Simulation summary

1. ilmenite-type MgGeO₃ (space group R3̄), -2% uniaxial strain along [0001]: r2SCAN+D3(BJ) static permittivity 10 [measured: unstrained MgGeO3 (Pbca): static permittivity 6.8 (polycrystal, microwave dielectric measurement)]
2. SrCaAg₂Au₂Si₄ (space group C222), on the lattice of SrCaAg2Cu2Si4: r2SCAN mean distance to the nearest neighbour 2.562 Å, mean distance from the Au site to its 4 nearest neighbours 2.541 Å
3. LaLuO₃ (space group P6̄m2): r2SCAN+D3(BJ) volume 20 Å³ per atom
4. L12 AgCu3 (space group Pm-3m): HSEsol calculated band gap 0.0 eV
5. MgSnF₆ (space group R3̄): PBEsol energy of formation -2.9 eV per atom
6. Sn₃InO (space group Pm3̄m), -1% biaxial strain in the (001) plane: GAM calculated band gap 0.0 eV
7. B19 WIr, +0.75% biaxial strain in the (100) plane: r2SCAN volume 15 Å³ per atom [measured: unstrained WIr (Pmma): volume 14.78 Å³/atom (diffraction)]
8. YInGa₂N₄ (space group P3m1): HSE06 (remark: doubtful: it includes the strain energy of another functional's geometry) energy of formation -0.5 eV per atom
9. ordered Hf₀.₅Zr₀.₅S₂ (space group P2/m): PET-MAD-S 1.6+D3(BJ) (machine-learned potential) energy of formation -1.9 eV per atom
10. K₂MoOF₅ (space group I4mm): HSE06 (remark: without LO-TO splitting) top optical phonon 994 cm⁻¹
11. Ni5Ag (space group Cmmm): r2SCAN-L calculated band gap 0.0 eV
12. LiH (space group R3m), -3% biaxial strain in the (0001) plane: rev-vdW-DF2 volume 8 Å³ per atom [measured: unstrained LiH (Fm-3m): volume 8.45 Å³/atom (diffraction)]
13. ZnAlAsS (space group R3m), +3% biaxial strain in the (10-10) plane, other dimensions held: PBEsol lowest optical phonon at the zone centre (negative if imaginary) 73.32 cm⁻¹
14. Cs2AgBiBr6 (space group Fm-3m), at 2 GPa: PBEsol elastic constant C44 7.95 GPa, Poisson's ratio (Hill average) 0.352, longitudinal speed of sound in a polycrystal 3.164 km/s, transverse speed of sound in a polycrystal 1.514 km/s, elastic Debye temperature 158.2 K [measured: Cs2AgBiBr6 (Fm-3m) at ambient pressure: C44 10.1 GPa (single crystal, 293 K, Brillouin light scattering)]
15. In2BrCl (space group Pm): PBEsol density 4.937 g/cm³, mean distance to the nearest neighbour 2.897 Å, mean distance from Cl to its 5 nearest neighbours 3.108 Å, mean distance from Br to its 5 nearest neighbours 3.118 Å
16. B2 SrTe: r2SCANh (remark: doubtful: it includes the strain energy of another functional's geometry) energy relative to the rocksalt structure 270.9 meV/atom
17. cubic CaSiO₃ perovskite (space group Pm3̄m): PBEsol (remark: without LO-TO splitting) top optical phonon 735 cm⁻¹
18. Pd₄Al₃ (space group Immm): PET-OMAD-S (machine-learned potential) bulk modulus 152 GPa
19. CsNaMg₂Sb₂ (space group P3̄m1): r2SCAN lowest optical phonon at the zone centre (negative if imaginary) 47.55 cm⁻¹
20. ZrCuSn (space group P63mc): PET-OMAD-S (machine-learned potential) shear modulus (Hill average) 64.42 GPa, Young's modulus (Hill average) 161.7 GPa, elastic constant C11 202.5 GPa, elastic constant C12 84.45 GPa, elastic constant C13 68.58 GPa, elastic constant C33 153.9 GPa
21. SrBaTi₂N₄ (space group P4mm): SevenNet-l3i5 (machine-learned potential) lowest optical phonon at the zone centre (negative if imaginary) 80.30 cm⁻¹
22. wurtzite AlP (space group P6₃mc): r2SCAN bulk modulus 91 GPa [measured: AlP (F-43m): bulk modulus 95 GPa]
23. Cd2HgZnS4 (space group Pmm2): MACE-MPA-0 (machine-learned potential) elastic Debye temperature 213.2 K
24. TiMoGe (space group I4/mmm): r2SCAN density 7.468 g/cm³, mean distance to the nearest neighbour 2.619 Å, lattice constant a 3.738 Å, lattice constant c 13.78 Å, mean distance from the Mo site to its 8 nearest neighbours 2.679 Å
25. LiPbSb (space group P4/nmm): PET-OMAD-S+D3(BJ) (machine-learned potential) (remark: without LO-TO splitting) top optical phonon 316 cm⁻¹
26. SrTiF₆ (space group R3̄m), -2.25% biaxial strain in the (0001) plane: SOGGA energy relative to the unstrained cell 7.382 meV/atom, mean in-plane stress, positive in tension -3.774 GPa
27. Rb₂MnCl₄Br₂ (space group I4/mmm), on the lattice of K2MnCl4Br2: AM05+U+SOC net moment 0.3 μB per atom
28. RuPt₂Cd (space group P4/mmm): LAK volume 17 Å³ per atom
29. Mg₄PAsI₂ (space group P2/m): HSE06 calculated band gap 1.4 eV
30. TeO3 (space group R-3c), +3% uniaxial strain along [0001], other dimensions held: r2SCAN calculated band gap 1.6 eV [measured: unstrained TeO3 (R-3c): band gap 3.1 eV (reanalysis of a published diffuse reflectance spectrum)]
31. ZnYScAl (space group F4̄3m): rSCAN volume 21 Å³ per atom
32. BaTiV2O8 (space group P-3m1): HSE06 calculated smallest direct gap 3.805 eV